First-principles data

Q: What does r2SCAN+U give for La7Mo7O30 (R-3) (remark: the magnetic order is undecided)?
A: The maximum local moment m_max is 1.67 μB, the Js is 0.06 T and the ferromagnetic stabilization energy relative to the lowest competing magnetic order is 0.0 meV per magnetic atom.

Q: What does r2SCAN give for cubic BaFeO₃ (Pm3̄m)?
A: The maximum local moment m_max is 3.29 μB, the Js is 0.76 T, the abs(P(EF)) is 98 % and the ferromagnetic stabilization energy relative to the lowest competing magnetic order is 14 meV per magnetic atom.
Experimentally, it has a saturation moment per atom of 0.7 μB (cubic perovskite, powder, in a saturating field, magnetisation).

Q: What does r2SCAN+rVV10 give for Pr4UN5 (I4/m) (remark: 4f moments left out)?
A: The maximum local moment m_max is 0.88 μB, the Js is 0.00 T, the abs(P(EF)) is 0.00 % and the ferromagnetic stabilization energy relative to the lowest competing magnetic order is -7 meV per magnetic atom.

Q: What does r2SCAN give for V₂Fe₃Pt₃ (Pmmm)?
A: The maximum local moment m_max is 3.04 μB, the Js is 0.40 T and the abs(P(EF)) is 80 %.

Q: What does r2SCAN give for Cu₂NiMn₃O₈ (P4₃32)?
A: The maximum local moment m_max is 2.63 μB, the Js is 0.58 T and the ferromagnetic stabilization energy relative to the lowest competing magnetic order is -35 meV per magnetic atom.
In the lab, CuNi0.5Mn1.5O4 (alloy, spinel) shows a saturation moment per atom of 0.45 μB (4.2 K).

Task: estimate the r2SCAN result for tetragonal TiRh (remark: the magnetic order is undecided).
Answer: maximum local moment m_max 0.28 μB, Js 0.00 T, abs(P(EF)) 0.00 % and ferromagnetic stabilization energy relative to the lowest competing magnetic order -2 meV per magnetic atom

Task: estimate the r2SCAN+U result for Li₅Fe₃Ti₂O₁₀ (P1).
Answer: maximum local moment m_max 3.94 μB, Js 0.00 T and ferromagnetic stabilization energy relative to the lowest competing magnetic order -21 meV per magnetic atom

Q: What does r2SCAN give for Sc₆FeCu₅ (Immm)?
A: The maximum local moment m_max is 1.62 μB, the Js is 0.00 T, the abs(P(EF)) is 0.00 % and the ferromagnetic stabilization energy relative to the lowest competing magnetic order is -13 meV per magnetic atom.